palladium, (110) face, slab thickness = 12.3 Å | PBEsol | WF: 4.96 eV [expt.: work function = 5.13 eV ((110) face, Experiment quoted from Yagi et al.)]